Formula & Symmetry & Case & Method & Remark & Result & expt. \\
\hline
monoclinic Zn$_{4}$S$_{2}$SeTe & Pm, No. 6 & -1.6% biaxial strain in the (001) plane & HSE & - & distance from selenium to the furthest atom in its first coordination sphere 2.476 angstrom; ε$_{⊥}$ (normal to the (001) plane) 1.315 % & - \\
thoreaulite (Ta$_{2}$SnO$_{6}$) & - & -4.5% biaxial strain in the (010) plane, other dimensions held & HSE & - & calculated energy gap 2.7 eV & - \\
tetragonal Sr$_{2}$HfTiO$_{6}$ & P4/mmm, No. 123 & - & HSE & - & absorption edge at α = 10 μm⁻¹ 4.744 eV; reflectance R at λ = 589 nm 12.16 %; n(589 nm) 2.071; extinction coefficient at 589 nm 0.000; n(193 nm) 1.921; extinction coefficient at 193 nm 0.647 & - \\
YAg2Sb & P63/mmc & - & GGA-PBEsol & - & average volume per atom 22 A^3/atom & - \\
tetragonal Mn$_{2}$Fe$_{5}$In & I4/mmm, No. 139 & on the lattice of Mn2Fe5Al & MACE-MPA-0 (machine-learned potential) & - & bulk modulus K 205 GPa & - \\
rhombohedral CdGaSbTe & R3m, No. 160 & - & HSE & doubtful: it includes the strain energy of another functional's geometry & formation energy per atom -0.4 eV per atom & - \\
hexagonal Ti$_{4}$SnSiN$_{2}$ & P-6m2, No. 187 & - & r²SCAN & - & bulk modulus K 170 GPa & - \\
monoclinic La$_{8}$Y$_{2}$Sb$_{2}$SeS$_{3}$ & C2/m, No. 12 & - & PET-OMat-S (machine-learned potential) & - & formation energy per atom -1.1 eV per atom & - \\
rhombohedral Rb$_{3}$K$_{2}$HgSb$_{2}$ & R-3m, No. 166 & - & LDA & - & calculated energy gap 0.0 eV & - \\
orthorhombic C$_{14}$H$_{9}$I & Pnma, No. 62 & at 6 GPa & r2SCAN+D3(BJ) & - & distance from hydrogen to the furthest atom in its first coordination sphere 1.081 angstrom; volume change -19.11 % & - \\
LaAuPb & P63mc & - & HSE & - & calculated energy gap 0.0 eV & - \\
tetragonal Ag$_{3}$GaTe$_{4}$ & I-42m, No. 121 & - & WC & - & DOS within ~0.2 eV of E$_{F}$ 0.655 states/eV per atom & - \\
trigonal RuAl$_{4}$Ni$_{5}$ & P3m1, No. 156 & - & PET-OMat-S (machine-learned potential) & - & lowest q = 0 optical phonon frequency ν$_{opt}$ (minus sign if imaginary) 31.89 cm^-1 & - \\
tetragonal CoTi$_{3}$Cu$_{4}$ & P4mm, No. 99 & - & revTPSS & - & DOS within ~0.2 eV of E$_{F}$ 1.020 states/eV per atom & - \\
hexagonal ZrMn$_{6}$GaSn$_{5}$ & P-6m2, No. 187 & on the lattice of ZrMn6GaPb5 & optPBE-vdW & - & DOS within ~0.4 eV of E$_{F}$ 0.717 states/eV per atom; spin polarization near the Fermi level -17.23 %; largest single-site spin moment (m$_{max}$) 2.500 μ_B & - \\
tetragonal NaMgSb & P4/nmm, No. 129 & -1% uniaxial strain along [110] & LAK & - & average volume per atom 28 A^3/atom & unstrained NaMgSb (P4/nmm): volume = 27.57 Å³/atom (diffraction) \\